Calculated properties

* MnNi$_5$ (Cmmm, no. 65): r²SCAN magnetization M 1.1 Bohr magnetons per atom
* willemite-II silicon nitride (I$\bar{4}$3d, no. 220), under biaxial strain of +1% in the (001) plane: PBEsol calculated lowest direct bandgap 4.063 eV [expt.: unstrained Si3N4 (Fd-3m): band gap = 4.85 eV (powder, soft X-ray emission and absorption)]
* Co$_4$Cu$_3$Pd (P$\bar{6}$m2, no. 187): LDA magnetization M 0.8 Bohr magnetons per atom
* In$_2$Al$_6$Sb$_5$As$_3$ (P3m1, no. 156): HSE06 calculated lowest direct bandgap 0.367 eV, median optical transition energy 4.301 eV
* C11H6ClO3P (P-1), at 4.5 GPa: PET-MAD-S 1.6+D3(BJ) (machine-learned potential) volume per atom 9 Å³/atom [expt.: C11H6ClO3P (P-1) at ambient pressure: volume = 11.48 Å³/atom (143 K, diffraction)]
* MgV$_2$O$_4$ (Cmcm, no. 63), spin polarisation off: r²SCAN calculated electronic band gap 0.0 eV
* KSrSb (P6$_3$/mmc, no. 194): HSE12 calculated lowest direct bandgap 1.244 eV, direction-averaged hole mass m$_h$ (harmonic mean) 0.183 m_e
* CuAsN$_2$ (C2, no. 5): rev-vdW-DF2 (remark: doubtful: it includes the strain energy of another functional's geometry) heat of formation 0.6 eV per atom